Calculated properties

CsCl-type AlRu, uniaxial strain ∥ [111]: -3%
functional: DFT (LDA)
remark: without LO-TO splitting
highest Γ-point phonon frequency: 370 cm-1

hexagonal InGaO3 (P63/mmc), uniaxial strain ∥ [0001]: +1.5%
functional: DFT-PBEsol
remark: without LO-TO splitting
highest Γ-point phonon frequency: 629 cm-1

KSrCO3F (P-6m2), uniaxial strain ∥ [0001]: +4.5%
functional: DFT-PBEsol
remark: without LO-TO splitting
highest Γ-point phonon frequency: 1431 cm-1

CsLa2CAs (P4mm)
functional: PET-OMat-S (machine-learned potential)
remark: without LO-TO splitting
highest Γ-point phonon frequency: 220 cm-1

MgC12, sheet
functional: DFT-PBEsol
remark: doubtful: differences from other cells or methods may come from unequal k-meshes, smearings or other settings; without LO-TO splitting
highest Γ-point phonon frequency: 1567 cm-1

BaYO3 (Imma)
functional: AM05
remark: without LO-TO splitting
highest Γ-point phonon frequency: 624 cm-1

AlGa3N2Sb2 (Cm)
functional: MACE-MPA-0 (machine-learned potential)
remark: without LO-TO splitting
highest Γ-point phonon frequency: 451 cm-1

ScPb2TaO6 (Amm2), +2% biaxial strain in the (001) plane, other dimensions held
functional: PET-OMat-S (machine-learned potential)
remark: without LO-TO splitting
highest Γ-point phonon frequency: 678 cm-1
measured: unstrained ScPb2TaO6 (Fm-3m): highest zone-centre phonon = 830 cm⁻¹ (Raman scattering)

InGa3Al2N6 (P-4m2), +1.5% biaxial strain in the (001) plane
functional: DFT-PBE
remark: without LO-TO splitting
highest Γ-point phonon frequency: 728 cm-1

HfV3O8 (C2/m)
functional: CHGNet 0.3.0 (machine-learned potential)
remark: without LO-TO splitting
highest Γ-point phonon frequency: 668 cm-1

YLuO3 (R-3c)
functional: MACE-MPA-0 (machine-learned potential)
remark: without LO-TO splitting
highest Γ-point phonon frequency: 634 cm-1

wurtzite HgTe (P63mc), +1.5% biaxial strain in the (11-20) plane, other dimensions held
functional: Stillinger-Weber (force field)
remark: without LO-TO splitting
highest Γ-point phonon frequency: 166 cm-1
measured: HgTe (zinc blende, F-43m): highest zone-centre phonon = 116 cm⁻¹ (film, 1.5 K, resonant Raman scattering)

wurtzite indium monoantimonide, -0.5% isotropic strain within the (0001) plane
functional: DFT-PBEsol
remark: without LO-TO splitting
highest Γ-point phonon frequency: 177 cm-1
measured: unstrained InSb (F-43m): highest zone-centre phonon = 179.5 cm⁻¹ (300 K, THz-TDS and far-FTIR reflectivity)

RhAl2 (Fm-3m)
functional: DFT-PBEsol
remark: without LO-TO splitting
highest Γ-point phonon frequency: 311 cm-1

ordered W0.5Mo0.5SSe, nanosheet, +3.2% uniaxial strain along the shortest lattice vector
functional: rev-vdW-DF2
remark: without LO-TO splitting
highest Γ-point phonon frequency: 397 cm-1

MgZnSn2O6 (R3)
functional: rigid-ion Morse (force field)
remark: without LO-TO splitting
highest Γ-point phonon frequency: 753 cm-1